{"compound": "hexagonal VSi2", "expt.": "band gap = 0 eV (a metal, no gap)", "method": "r2SCAN", "calculated energy band gap [eV]": 0.0}
{"compound": "Ga4Pt3La", "space_group": "P4/mmm, tetragonal", "method": "r2SCAN", "calculated energy band gap [eV]": 0.0}
{"compound": "In3Cu3AgLuSi4S16", "space_group": "P-4, tetragonal", "method": "HSE06", "calculated energy band gap [eV]": 2.8}
{"compound": "ScBr2", "space_group": "P63/mmc", "method": "HSE06", "calculated energy band gap [eV]": 0.8}
{"compound": "Pb4Ca2SrS7", "space_group": "C2/m, monoclinic", "method": "DD-RSH-CAM with spin-orbit coupling", "calculated energy band gap [eV]": 2.1}
{"compound": "K2Ba2Te3", "space_group": "P4/nmm", "method": "HSE06", "calculated energy band gap [eV]": 2.5}
{"compound": "PbCl4", "space_group": "C2/c, monoclinic", "method": "G0W0 with spin-orbit coupling", "calculated energy band gap [eV]": 4.0}
{"compound": "SnZrS3", "space_group": "R-3, rhombohedral", "expt.": "SnZrS3 (Pnma): band gap = 1.16 eV (powder, optical measurement)", "method": "r2SCAN+rVV10", "calculated energy band gap [eV]": 0.5}